PBEsol predicts that BaSrTiO4 (I4mm) has a formation energy of -3.12 eV/atom. When BaSrTiO4 (phase not stated) is measured, the formation enthalpy is -2276.1 kJ/mol.
PBE+U gives CdV2N2O10 (Fdd2) a formation energy of -1.25 eV/atom.
LAK predicts that TaWO4 (Cmmm) (remark: doubtful: it includes the strain energy of another functional's geometry) has a formation energy of -2.40 eV/atom.
vdW-DF-C09 gives LaFeO3 (Pm-3m) (remark: doubtful: it includes the strain energy of another functional's geometry) a formation energy of -2.73 eV/atom. In the lab, LaFeO3 (Pnma) shows a formation enthalpy of -1374 kJ/mol (298 K).